Calculated properties

Task: estimate the rigid-ion Morse (force field) result for MgZn$_{6}$O$_{7}$ (Imm2) (under biaxial strain of +2% in the (001) plane).
Answer: ΔE vs. the undeformed cell 1.974 meV per atom and average in-plane stress (tensile positive) 1.265 GPa

Q: What does SevenNet-l3i5 (machine-learned potential) give for InGa$_{2}$AlS$_{6}$ (R3)?
A: The elastic stiffness c44 is 8.26 GPa, the ν$_{H}$ is 0.399, the polycrystalline longitudinal sound velocity is 4.863 km/s, the aggregate shear-wave velocity V$_{S}$ is 1.991 km/s and the θ$_{D}$ from elastic constants is 249.2 K.

Task: estimate the PBE+D3(BJ) result for InGaSeTe (P-6m2) (at 2 GPa).
Answer: lowest q = 0 optical phonon frequency ν$_{opt}$ (minus sign if imaginary) 25.13 cm-1

Q: What does AM05 give for ordered Ga$_{0.5}$Al$_{0.5}$Sb (P$\bar{4}$m2)?
A: The bulk modulus is 52 GPa.

Q: What does HSE06 give for cubic perovskite PbSnO3 (Pm-3m)?
A: The calculated bandgap energy is 3.1 eV.
Experimentally, PbSnO3 (Fd-3m) has a band gap of 2.8 eV (powder, UV-vis diffuse reflectance).

Q: What does PBE give for Ta3NbC4 (P4/mmm)?
A: The lattice parameter a is 3.164 Å, the c is 8.963 Å, the mass density is 12.65 g cm⁻³ and the avg. NN distance r$_{NN}$ is 2.232 Å.

Q: What does PBEsol give for LiZnNbO4 (P4122)?
A: The lattice parameter a is 6.063 Å, the c is 8.348 Å, the mass density is 4.961 g cm⁻³, the avg. NN distance r$_{NN}$ is 1.930 Å, the shortest Nb–neighbor distance in the first coordination shell is 1.871 Å and the longest Nb bond length in the first coordination shell is 2.154 Å.
As measured, it has a = 6.082 Å (tetragonally distorted spinel).

Task: estimate the GW (G₀W₀@PBEsol) result for ordered Hf$_{0.5}$Zr$_{0.5}$O$_{2}$ (Pc).
Answer: calculated bandgap energy 5.6 eV

Q: What does PBE give for WMo$_{6}$CrN$_{8}$ (Pm) (under biaxial strain of -1% in the (001) plane)?
A: The mean density of states in a window of roughly ±0.4 eV centred on E$_{F}$ is 0.448 states/eV per atom.

Task: estimate the PBEsol+D3 result for MgCd$_{3}$Zn$_{2}$Te$_{6}$ (P3m1).
Answer: electron band mass 0.09 mₑ

Q: What does r²SCAN+D3(BJ)-ATM give for carobbiite (KF) (+1% [001] uniaxial strain)?
A: The electron band mass is 0.54 mₑ.

Q: What does PBE+D3(BJ) give for CuPt-type In$_{0.5}$Ga$_{0.5}$P?
A: The volume per atom is 23 Å^3/atom.